Simulation summary

According to HSE06 hybrid DFT, V2CSb (space group P63/mmc, hexagonal) ((0001) in-plane biaxial strain of +1.5%) has a calculated band gap of 0.00 eV. According to vdW-DF2, Nb2AuC (space group P63/mmc, hexagonal) has a calculated band gap of 0.00 eV. According to HSE06 hybrid DFT, K2SnHfSe4 (space group P2/m, monoclinic) (P2/m-ordered, unlike-pair fraction 46%) has a calculated band gap of 0.55 eV. According to revM11, SrZrO3 (space group Cmcm, orthorhombic) (external pressure of 5 GPa) has a calculated band gap of 10.95 eV. Measurements on P (black phosphorus (orthorhombic), Cmce) find a band gap of 0.33 eV (4.4 K, scanning tunneling spectroscopy). At the r2SCAN meta-GGA level, P (space group P42/mnm, tetragonal) shows a calculated band gap of 0.00 eV. According to GGA-PBEsol, KNaLiAg3P2 (space group R3m, rhombohedral) (cell parameters taken from KNaLiAu3P2) has a calculated band gap of 0.39 eV. At the GGA-PBEsol level, Ba3Bi2P4 (space group C2/c, monoclinic) shows a calculated band gap of 0.40 eV. At the GGA-PBEsol level, Al2AgAuO4 (space group P-6m2, hexagonal) shows a calculated band gap of 0.53 eV. At the GGA-PBEsol level, Cr7Ga3 (space group C2/m, monoclinic) (remark: doubtful) shows a calculated band gap of 0.00 eV. According to HSE06 hybrid DFT, VMoF6 (space group R-3, rhombohedral) has a calculated band gap of 2.49 eV. At the rev-vdW-DF2 level, AuSn4InSb4 (space group P2, monoclinic) (-1.5% [001] uniaxial strain) shows a calculated band gap of 0.00 eV. At the optB88-vdW level, CsCl-type RuGa shows a calculated band gap of 0.00 eV. According to HSE06 hybrid DFT, Ge2H12B2N2 (space group P21/c, monoclinic) (external pressure of 2 GPa) has a calculated band gap of 4.61 eV. At the M08-SO level, HgCdSTe (space group R3m, rhombohedral) ((0001) in-plane biaxial strain of +1%) shows a calculated band gap of 1.60 eV. At the HSE06+D3(BJ) level, AgH4C2N3S2 (space group P21/c) shows a calculated band gap of 3.72 eV. According to B3PW91, Ba2CuAgSb2 (space group P-6m2) (+2% uniaxial strain along [11-20]) has a calculated band gap of 0.78 eV. According to r2SCAN meta-GGA, Rb2FeF5 (space group P4/mmm) (-1.5% uniaxial strain along [001]) (remark: doubtful: two programs disagree under PBEsol) has a calculated band gap of 2.37 eV. According to HISS, Ge4Si7C (space group P3m1, trigonal) ((0001) in-plane biaxial strain of -1.5%) has a calculated band gap of 0.31 eV. At the GGA-PBEsol level, Sc2Zn (space group I4/mmm, tetragonal) shows a calculated band gap of 0.00 eV. According to TPSSh, CO2 (space group Pnma, orthorhombic) (external pressure of 4 GPa) has a calculated band gap of 8.19 eV. At the MS1 level, Ti4IrAl5 (space group P4/mmm, tetragonal) shows a calculated band gap of 0.00 eV. According to HSE12s, CSe2 (space group P-3m1, trigonal) has a calculated band gap of 0.00 eV. According to PBEsol+DMFT, Fe3CoPt2Ni2 (space group Pmmm) (-1.5% uniaxial strain along [100]) has a calculated band gap of 0.00 eV. According to DSH, HfZr2TiO8 (space group C222) has a calculated band gap of 5.85 eV.